Computed values

compound	symmetry	method	average volume per atom [Å3/atom]	measured
Ga2Cs3F9	P63/mmc, #194	DFT-r2SCAN	18	Ga2Cs3F9 (P63cm): volume = 18.22 Å³/atom (diffraction)